Computed values

| Compound | Space group | Case | Functional | Remark | Result | observed |
|---|---|---|---|---|---|---|
| lutetium tantalate | P-4m2, #115 | - | PBE | doubtful | calculated electronic band gap 2.2 eV | - |
| GaSb3As4 | R3m | - | PBEsol | - | mean atomic volume 30 A^3/atom | - |
| Zn3Cu2O4Cl2 | I4/mmm, #139 | - | r2SCAN+D3(BJ) | - | enthalpy of formation -0.9 eV atom⁻¹ | - |
| Rh2S3 | R-3c | at 1.5 GPa | r2SCAN | - | unit-cell parameter a 5.963 Å; c 15.75 Å; density 6.203 g/cc; mean distance to the closest neighbouring atom 2.341 Å | Rh2S3 (orthorhombic, Pbcn) at ambient pressure: density = 6.4 g/cm³ |
| SiSn | P6_3/mmc, #194 | - | revTPSS | - | mean density of states in a window of roughly ±0.2 eV centred on EF 0.493 states/eV per atom | - |
| B2 AlRu | Pm-3m | on the lattice of TiRu | PET-MAD-S 1.6 (machine-learned potential) | - | longitudinal wave velocity of the polycrystalline aggregate 5.768 km s⁻¹; isotropic aggregate VS 3.229 km s⁻¹; Debye temperature ΘD from the average sound velocity 438.6 K | - |
| ScLuO3 | R-3c, #167 | - | vdW-DF2 | - | effective mass of electrons 0.76 m₀ | - |
| MgGeO2 | P4mm, #99 | - | LDA | - | calculated electronic band gap 1.3 eV | - |
| strontium bromide iodide | P4/nmm, #129 | at a pressure of 1.5 GPa | HSE06+D3(BJ) | - | calculated electronic band gap 4.1 eV | SrIBr (Pnma) at ambient pressure: optical gap = 5.7 eV (78 K) |
| hexagonal La2O2S | P-3m1 | +2.4% biaxial strain in the (10-10) plane, other dimensions held | PBE | - | hole effective mass (harmonic mean over directions) 1.460 m₀; total energy per atom referenced to zero strain 15.58 meV per atom; direction-averaged in-plane stress σip (positive for tension) 4.854 GPa | - |
| Ba2MnSO6 | Fm-3m, #225 | - | r2SCAN | - | maximum local spin moment 4.500 Bohr magnetons | - |
| GeSi2O6 | C222, #21 | - | PBE | - | effective mass of electrons 0.55 m₀ | - |
| MgGeTe3 | Pm, #6 | (001)-plane biaxial strain: -1.2% | rev-vdW-DF2 | - | total energy per atom referenced to zero strain 1.481 meV per atom; direction-averaged in-plane stress σip (positive for tension) -0.666 GPa | - |
| MnFe2Pt4Ni5 | Pmm2, #25 | [100] axis strained uniaxially by +1.5% | PBEsol | - | net magnetic moment μ 1.2 μB/atom | - |
| cadmium metasilicate | C2/m, #12 | - | PBE+D3(BJ) | - | density 5.155 g/cc; mean distance to the closest neighbouring atom 1.752 Å; unit-cell parameter a 13.55 Å; unit cell dimension b 2.978 Å; c 6.056 Å; β (conventional cell) 96.28 deg | CdSiO3 (P21/c): density = 5100 kg/m³, or 5.1 g/cm³ |
| Si7C | P-43m, #215 | +1.8% [110]/[001] shear strain | Tersoff (force field) | - | total energy per atom referenced to zero strain 1.343 meV per atom; tangential stress 1.421 GPa | - |
| hcp nickel | P6_3/mmc, #194 | - | WC | - | net magnetic moment μ 0.7 μB/atom | Ni (Fm-3m): saturation moment per atom = 0.6 μB (bulk) |
| PtNiCu6 | P4/mmm, #123 | (001)-plane biaxial strain: +4.5% | PBE | - | unit-cell parameter a 3.847 Å; c 6.747 Å; density 10.56 g/cc; mean distance to the closest neighbouring atom 2.532 Å; d_min(Cu–first shell) 2.506 Å; first-shell Cu bond distance (max.) 2.720 Å | - |
| SiPbN2F2 | Cmmm, #65 | - | PBE | - | mean atomic volume 13 A^3/atom | - |
| GeSc2SeTe3 | R3m | - | rev-vdW-DF2 | - | mean atomic volume 29 A^3/atom | - |
| Ga3AlPAs3 | R3m, #160 | ε_biax = +2% in the (0001) plane, all other strains zero | PET-MAD-S 1.6+D3(BJ) (machine-learned potential) | - | total energy per atom referenced to zero strain 9.126 meV per atom; direction-averaged in-plane stress σip (positive for tension) 3.222 GPa | - |
| Sb2S2Te | I4/mmm, #139 | at a pressure of 1 GPa | PBE | - | mean atomic volume 25 A^3/atom | - |
| PZT 50/50 | Pmm2, #25 | Pm before optimization | PBEsol+U | - | mean atomic volume 14 A^3/atom | - |
| Ca6As2Cl3Br3 | Pmmm, #47 | - | PET-OMat-S+D3(BJ) (machine-learned potential) | - | mean atomic volume 28 A^3/atom | - |